orthorhombic TaPd2 (No. 71) by DFT (r2SCAN) -> unit-cell edge length a 2.876 Å, b-axis length 3.839 Å, cell length c 8.443 Å, mass density 14.03 g/cm3, average nearest-neighbor distance ⟨dNN⟩ 2.774 Å [experimental value: a = 2.896, b = 3.79, c = 8.397 Å (diffraction, on the paper's own axes)]
rhombohedral InAlO3 (No. 161) by MVS -> calculated band gap Eg 3.55 eV
orthorhombic Sc3Ni (No. 71) by DFT-PBEsol -> density of electronic states g(E) within roughly 0.4 eV on either side of the Fermi level 1.067 states/eV per atom
tetragonal Al2TeSe4 (No. 87), -3% strain along [110], no Poisson relaxation by DFT-PBEsol -> static dielectric constant κ 17.4
orthorhombic tantalum disilicide (TaSi2) (No. 63) by r2SCAN+SOC -> atomic volume 14.9 A^3/atom [experimental value: TaSi2 (P6422): volume 14.47 Å³/atom (diffraction)]
tetragonal Sc2VZn (No. 123) by DFT-PBEsol (remark: not the ground state; doubtful) -> heat of formation 0.01 eV/atom
monoclinic FrCs2I3Cl6 (No. 12) by DFT-PBEsol -> lowest zone-center optical phonon frequency (negative if imaginary) 31.40 cm-1, mean clamped-ion dielectric constant 3.563, directionally averaged long-wavelength refractive index 1.888
orthorhombic NbMoN2 (No. 26) by hybrid DFT (HSE06) (remark: doubtful: it includes the strain energy of another functional's geometry) -> heat of formation -0.78 eV/atom